Computed values

| crystal | space group | system | theory | result | measured |
|---|---|---|---|---|---|
| LiF | - | - | GW (G0W0@PBE) | calculated smallest direct gap 13.82 eV | band gap 13.7 eV (rock salt, mostly low-temperature values) |
| Cu3Pt | Pm-3m | biaxial ε∥ = -0.75%, (111) plane | MEAM (force field) | energy relative to the unstrained cell 1.224 meV/atom; mean in-plane stress, positive in tension -2.102 GPa | - |
| wurtzite CdTe | - | - | PBEsol | bulk modulus 42 GPa | CdTe (F-43m): bulk modulus 42.4 GPa |
| γ-TiAl | P4/mmm | +1% uniaxial strain along [110] | PBEsol | mean transverse strain -0.325 % | - |